Simulation summary

Task: estimate the DFT-PBEsol result for TaReSe4 (space group P-6m2, no. 187).
Answer: DOS near E_F (about ±0.2 eV) 0.769 states/eV per atom and maximum atom-resolved spin moment 0.000 μ_B

Task: estimate the DFT-PBE result for Be3InPBi2 (space group P-6m2).
Answer: DOS near E_F (about ±0.2 eV) 0.361 states/eV per atom

Q: What does rVV10 give for an atomically thin sheet of ZrSeTe?
A: The DOS near E_F (about ±0.2 eV) is 0.238 states/eV per atom.

Task: estimate the DFT (r2SCAN) result for Nb3VC2N2 (space group P3m1, no. 156).
Answer: DOS near E_F (about ±0.2 eV) 0.550 states/eV per atom

Task: estimate the DFT-PBE result for alpha-Ti (space group P63/mmc).
Answer: DOS near E_F (about ±0.2 eV) 1.094 states/eV per atom

Q: What does LDA (VWN) give for hexagonal Ag2O (space group P-3m1) (+4.5% biaxial strain in the (0001) plane, other dimensions held)?
A: The DOS near E_F (about ±0.2 eV) is 0.646 states/eV per atom and the Fermi-surface average of v_F is 3.531 10⁵ m/s.

Task: estimate the DFT-PBEsol result for Cu2ZnO3 (space group Immm).
Answer: DOS near E_F (about ±0.2 eV) 0.597 states/eV per atom

Task: estimate the DFT-PBE result for Ta (space group Im-3m).
Answer: DOS near E_F (about ±0.2 eV) 1.351 states/eV per atom, Fermi-surface average of v_F 5.886 10⁵ m/s, G_Hill 65.44 GPa, Young's modulus E in the Hill approximation 176.6 GPa, C11 264.0 GPa and C12 160.7 GPa
Experiment gives Ta (Im-3m) a shear modulus of 69.2 GPa (bcc), a Young's modulus of 189 GPa (bcc), a C11 of 262 GPa (single crystal, 298 K) and a C12 of 161 GPa (single crystal, 300 K).

Q: What does rev-vdW-DF2 give for AuAlH4 (space group Cmmm, no. 65)?
A: The DOS near E_F (about ±0.2 eV) is 0.015 states/eV per atom.

Q: What does vdW-DF-C09 give for an atomically thin sheet of TiSSe?
A: The DOS near E_F (about ±0.2 eV) is 0.244 states/eV per atom.

Task: estimate the DFT-PBE result for Pt2Si (space group I4/mmm) (+3.6% uniaxial strain along [100], other dimensions held).
Answer: DOS near E_F (about ±0.2 eV) 0.289 states/eV per atom and Fermi-surface average of v_F 9.227 10⁵ m/s

Q: What does DFT (r2SCAN) give for Hf2TiP2O (space group I4/mmm, no. 139)?
A: The DOS near E_F (about ±0.2 eV) is 0.680 states/eV per atom.

Q: What does revTPSS give for B20 MnSi (space group P213) (-0.5% biaxial strain in the (001) plane)?
A: The DOS near E_F (about ±0.2 eV) is 0.515 states/eV per atom, the spin polarization near E_F is -72.60 % and the maximum atom-resolved spin moment is 1.057 μ_B.
Experimentally, unstrained MnSi (cubic B20, P213) has an ordered moment of 0.4 μB (for Mn, 0 K).

Task: estimate the DFT (r2SCAN) result for palladium hydride (space group Fm-3m, no. 225) (-0.8% isotropic strain within the (001) plane).
Answer: DOS near E_F (about ±0.2 eV) 0.227 states/eV per atom, Fermi-surface average of v_F 7.947 10⁵ m/s, strain energy 0.378 meV/atom and average in-plane stress (σ_xx + σ_yy)/2 (tensile > 0) -0.843 GPa

Task: estimate the revPBE result for ZnCu2 (space group I4/mmm) (+1% biaxial strain in the (001) plane).
Answer: DOS near E_F (about ±0.2 eV) 0.308 states/eV per atom, Fermi-surface average of v_F 11.07 10⁵ m/s and average in-plane stress (σ_xx + σ_yy)/2 (tensile > 0) 0.152 GPa

Task: estimate the DFT-PBE result for Ta2NbRu3 (space group P4/mmm).
Answer: DOS near E_F (about ±0.2 eV) 0.760 states/eV per atom

Task: estimate the DFT-PBEsol result for Fe3Co2Ni (space group P-3m1) (on the lattice of Fe3Co2Pd).
Answer: DOS near E_F (about ±0.2 eV) 1.251 states/eV per atom, spin polarization near E_F -74.83 % and maximum atom-resolved spin moment 2.806 μ_B

Task: estimate the vdW-DF-cx result for LiPt6Pd (space group P4/mmm, no. 123) (ε = -3% along [001], all other strain components zero).
Answer: DOS near E_F (about ±0.2 eV) 1.010 states/eV per atom

Q: What does DFT-PBE give for L12 Pd3Fe?
A: The DOS near E_F (about ±0.2 eV) is 0.851 states/eV per atom, the Fermi-surface average of v_F is 3.098 10⁵ m/s, the spin polarization near E_F is -46.78 % and the maximum atom-resolved spin moment is 3.304 μ_B.
As measured, it has an ordered moment of 2.73 μB (Cu3Au type, for Fe, 300 K, neutron diffraction and magnetization).

Q: What does DFT (r2SCAN) give for alpha-nickel(II) sulfide (ε_biax = +2.4% in the (0001) plane, all other strains zero)?
A: The DOS near E_F (about ±0.2 eV) is 0.662 states/eV per atom, the Fermi-surface average of v_F is 3.453 10⁵ m/s, the strain energy is 14.38 meV/atom and the average in-plane stress (σ_xx + σ_yy)/2 (tensile > 0) is 7.220 GPa.

Task: estimate the DFT (LDA) result for chromium disulfide (space group P-3m1, no. 164) (uniaxially strained by -1.2% along [1-100]).
Answer: DOS near E_F (about ±0.2 eV) 0.689 states/eV per atom, Fermi-surface average of v_F 2.604 10⁵ m/s, spin polarization near E_F 82.37 % and maximum atom-resolved spin moment 2.148 μ_B

Task: estimate the DFT (LDA) result for NbSn2S6 (space group P-3m1, no. 164) (lattice parameters set to VSn2S6 values).
Answer: DOS near E_F (about ±0.2 eV) 0.261 states/eV per atom

Q: What does RPBE give for Ru2CoAgAl4 (space group R-3m)?
A: The DOS near E_F (about ±0.2 eV) is 0.420 states/eV per atom.

Task: estimate the TPSS result for rock-salt yttrium monosulfide.
Answer: DOS near E_F (about ±0.2 eV) 0.450 states/eV per atom and Fermi-surface average of v_F 8.790 10⁵ m/s